Computed values

Compound & Symmetry & Case & Theory & Result & experiment \\
\hline
LiFe3O4 & P-1 & start: HSE06 & G0W0@HSE06 & band gap by G0W0 from HSE06 1.03 eV; least direct gap within one spin by G0W0 from HSE06 1.03 eV; splitting of the conduction edge between the spins by G0W0 from HSE06 1.71 eV; splitting of the valence edge between the spins by G0W0 from HSE06 0.20 eV & - \\
ZnBeSe2 & I-42d & - & r²SCAN & mean electron effective mass 0.22 electron masses & - \\
P2Rb3Y & Ibam, #72 & - & r²SCAN & volume 37.8 Å³ per atom & - \\
elpasolite CrF6KRb2 & - & - & r²SCAN & net magnetic moment 0.30 μB per atom & - \\
Ac2CoNiO6 & C2/m, #12 & - & r2SCAN+U & magnetisation 0.29 T; lead of parallel spins over the best other order 62 meV per magnetic atom & - \\
MgNiP2S6 & C2/m, #12 & - & r2SCAN+rVV10 & volume 19.6 Å³ per atom & - \\
Al2BFeO6 & Pmn2_1, #31 & - & r2SCAN+U & calculated least direct gap 2.43 eV & - \\
EuMgSi & Pnma & - & r²SCAN & net magnetic moment 2.33 μB per atom & saturation moment per atom 2.3 μB (powder, 3 K, vibrating sample magnetometry) \\
Ag2F9La & P4/nbm, #125 & - & r²SCAN & formation energy -2.19 eV per atom & - \\
B2Co3Ta & Cmmm, #65 & treated as non-magnetic & PBE & volume 9.8 Å³ per atom & - \\
LaHg2F7 & Immm & - & r²SCAN & formation energy -2.66 eV per atom & - \\
Ga4SeS5 & P1 & - & HSE06 & calculated band gap 2.87 eV & - \\